## Ag3SO4F (space group P-43m)
GGA-PBEsol results
volume: 13.6 Å³/atom

## intermetallic ZrPtNi4 (space group F-43m, no. 216), P = 2.5 GPa
HSE03 results
volume: 12.5 Å³/atom

## chalcopyrite copper indium diselenide (space group I-42d, no. 122), [110] axis strained uniaxially by -0.8%
GGA-PBEsol results
volume: 24.0 Å³/atom
experiment: unstrained CuInSe2 (I-42d): volume 24.30 Å³/atom (293 K, diffraction)

## vanadium aluminum carbide MAX phase (space group P6_3/mmc, no. 194)
r²SCAN+D3(BJ)-ATM results
volume: 11.7 Å³/atom

## TiAl4 (space group I4/m)
SOGGA results
volume: 15.8 Å³/atom

## intermetallic Pd4CuAuSn4 (space group C2/m, no. 12)
MACE-MPA-0 (machine-learned potential) results
volume: 19.7 Å³/atom

## potassium thallium vanadium selenide (K2TlVSe4) (space group I-42m, no. 121), P = 0.5 GPa
PET-OMat-S+D3(BJ) (machine-learned potential) results
volume: 28.7 Å³/atom

## MoPt (space group Pmma)
LDA results
volume: 14.6 Å³/atom